Q: What does DFT-PBEsol give for PtSi2Zr (space group Pmn21, orthorhombic)?
A: The cell volume per atom is 15 Å^3/atom.

Task: estimate the MACE-MPA-0 (machine-learned potential) result for CGe2Si4Sn (space group Cm, monoclinic).
Answer: cell volume per atom 20 Å^3/atom

Task: estimate the PET-MAD-S 1.6 (machine-learned potential) result for BN2Sc (space group P3m1, trigonal).
Answer: cell volume per atom 10 Å^3/atom

Q: What does DFT-r2SCAN give for As5Ga2In3 (space group R3m, rhombohedral)?
A: The cell volume per atom is 26 Å^3/atom.

Task: estimate the MACE-MPA-0 (machine-learned potential) result for AsCa2H (space group P4/mmm, tetragonal).
Answer: cell volume per atom 22 Å^3/atom

Experiment gives Zr (P63/mmc) a volume of 23.28 Å³/atom (diffraction).
Task: estimate the DFT-r2SCAN result for α-Zr (space group P63/mmc, hexagonal).
Answer: cell volume per atom 24 Å^3/atom

Measurements on Br6Cs2Te (Fm-3m) find a volume of 35.71 Å³/atom (diffraction).
Task: estimate the DFT-PBEsol result for vacancy-ordered double perovskite Br6Cs2Te.
Answer: cell volume per atom 36 Å^3/atom

Q: What does MACE-MPA-0+D3(BJ) (machine-learned potential) give for Ga4SSe3 (space group Cm, monoclinic)?
A: The cell volume per atom is 24 Å^3/atom.

Q: What does PBE+D3(BJ) give for Ga2SeTe (space group P-6m2, hexagonal)?
A: The cell volume per atom is 27 Å^3/atom.

Q: What does PET-MAD-S 1.6 (machine-learned potential) give for CdLa2Mg7 (space group C222, orthorhombic) (remark: doubtful: it relaxed to a cell whose proportions differ from the given one's by over 8%)?
A: The cell volume per atom is 26 Å^3/atom.

As measured, AlO3Sc (Pnma) has a volume of 9.30 Å³/atom (283 K, diffraction).
Q: What does DFT-r2SCAN give for AlO3Sc (space group Imma, orthorhombic)?
A: The cell volume per atom is 9 Å^3/atom.

Q: What does DFT-r2SCAN give for Al3GaTiZr3 (space group Pm, monoclinic)?
A: The cell volume per atom is 18 Å^3/atom.